* Cu$_{2}$SiS$_{3}$ (space group Imm2): DFT (PBEsol) elastic Debye temperature θ$_{D}$ 391.9 K
* LiNbO3-type ZnTiO$_{3}$: rigid-ion Morse (force field) volume 10.1 Å³/atom
* LiYPtSi (space group F$\bar{4}$3m): r2SCAN meta-GGA hole effective mass (harmonic mean over directions) 0.255 m₀
* Ta$_{3}$W$_{3}$N$_{4}$ (space group P4mm): PET-OMat-S (machine-learned potential) elastic stiffness c44 117.4 GPa, Poisson's ratio ν$_{H}$ in the Hill approximation 0.296, v$_{L}$ (polycrystal) 5.741 km s⁻¹, polycrystalline transverse sound velocity 3.088 km s⁻¹, elastic Debye temperature θ$_{D}$ 449.8 K
* Ta3Au (space group Pm-3n), on the lattice of Hf3Au: r2SCAN meta-GGA lowest zone-center optical phonon frequency (negative if imaginary) 55.63 1/cm
* TaRu$_{2}$RhAl$_{2}$ (space group P4mm): DFT (PBEsol) volume 14.1 Å³/atom
* Zr$_{5}$Ru$_{3}$ (space group P4/mmm), -0.75% uniaxial strain parallel to [110]: DFT (PBEsol) lowest zone-center optical phonon frequency (negative if imaginary) 62.17 1/cm
* Mg$_{4}$ZnS$_{3}$Se$_{2}$ (space group R3m): DFT-LDA (remark: doubtful: it includes the strain energy of another functional's geometry) formation energy -1.27 eV per atom
* ZrMoW$_{4}$ (space group F$\bar{4}$3m): DFT (PBEsol) (remark: doubtful) intrinsic resistivity at 300 K 113.7 μΩ-cm
* GeSn$_{4}$C (space group Cm): v2-sregTM density of states within about 0.2 eV of the Fermi energy 0.135 states/eV per atom
* MgBeZn$_{4}$Te$_{6}$ (space group P3m1): LAK calculated bandgap energy 2.28 eV
* LuO (space group P6$_{3}$/mmc): MS-B86bl volume 13.3 Å³/atom
* ordered SrS$_{0.25}$Se$_{0.75}$ (space group R$\bar{3}$m): rev-vdW-DF2 (remark: doubtful: it includes the strain energy of another functional's geometry) formation energy -2.18 eV per atom
* Ga$_{5}$B$_{3}$P$_{8}$ (space group R3m): r2SCAN meta-GGA (remark: without LO-TO splitting) highest optical phonon frequency at Γ 730 1/cm
* SrTiSb (space group I4/mmm), using the SrScSb cell parameters: r2SCAN meta-GGA average nearest-neighbor distance ⟨d$_{NN}$⟩ 3.150 angstrom, average distance from the Ti site to its 8 nearest neighbors 3.160 angstrom
* KTlS (space group P3m1), using the RbTlS cell parameters: HSE06 hybrid DFT calculated bandgap energy 2.14 eV
* TaVB$_{4}$ (space group P6/mmm): HSE06 hybrid DFT calculated bandgap energy 0.00 eV
* MnP-type PdSi (space group Pnma): r2SCAN meta-GGA a-axis lattice constant 5.569 angstrom, lattice constant b 3.454 angstrom, length of lattice vector c 6.139 angstrom, crystal density 7.565 g cm⁻³, average nearest-neighbor distance ⟨d$_{NN}$⟩ 2.437 angstrom, shortest Pd–neighbor distance in the first coordination shell 2.437 angstrom; vs experiment: a = 5.599, b = 3.381, c = 6.133 Å (diffraction, on the paper's own axes), density 7.693 g/cm³ (MnP type, X-ray density)
* Sn6Si5Ge (space group Cm): MACE-MPA-0 (machine-learned potential) volume 27.4 Å³/atom
* chalcopyrite MgSnP$_{2}$: GAM formation energy -0.10 eV per atom
* NbVRuC (space group P$\bar{3}$m1): r2SCAN meta-GGA volume 12.6 Å³/atom
* Cu$_{2}$HgBr$_{2}$I$_{2}$ (space group P1): HSE06 hybrid DFT crystal density 5.526 g cm⁻³, average nearest-neighbor distance ⟨d$_{NN}$⟩ 2.561 angstrom, a-axis lattice constant 6.008 angstrom, lattice constant b 6.130 angstrom, length of lattice vector c 7.317 angstrom, average distance from the Cu site to its 4 nearest neighbors 2.562 angstrom
* TaCu3 (space group P-6m2): EAM (force field) elastic stiffness c11 128.5 GPa, elastic stiffness c12 142.0 GPa, elastic stiffness c13 63.70 GPa, elastic stiffness c33 219.7 GPa, elastic stiffness c44 24.27 GPa
* Zr$_{3}$TiP$_{2}$Se$_{4}$ (space group Pm): rVV10 lowest zone-center optical phonon frequency (negative if imaginary) 85.05 1/cm
* Ta$_{3}$VPt$_{4}$Al$_{4}$ (space group P$\bar{4}$3m): r2SCAN meta-GGA hole effective mass (harmonic mean over directions) 0.238 m₀, highest zone-center phonon frequency of the computed cell 334.7 1/cm, TaPtAl–VPtAl mixing energy (F$\bar{4}$3m endmembers as reference) 11.10 meV atom⁻¹
* In$_{2}$ZrF$_{6}$ (space group C2/m), +1% uniaxial strain parallel to [100]: HISS calculated bandgap energy 3.62 eV
* MnAuNi (space group I4mm): HSE06 hybrid DFT (remark: not the ground state) net spin moment 1.62 μB/atom
* B4PAsSb2 (space group R3m): evGW0@PBEsol calculated minimum direct band gap 1.920 eV
* In$_{3}$Al$_{3}$Sb$_{2}$As$_{4}$ (space group P3m1), 3 GPa: revM11 calculated minimum direct band gap 5.229 eV
* MgLaCuP$_{2}$ (space group P3m1): DFT (PBEsol) volume 20.0 Å³/atom
* Au$_{3}$PtGa$_{4}$ (space group P4/mmm): DFT (PBEsol) (remark: without LO-TO splitting) highest optical phonon frequency at Γ 197 1/cm
* MgHfPtZn (space group F$\bar{4}$3m), 15 GPa: WC volume 15.2 Å³/atom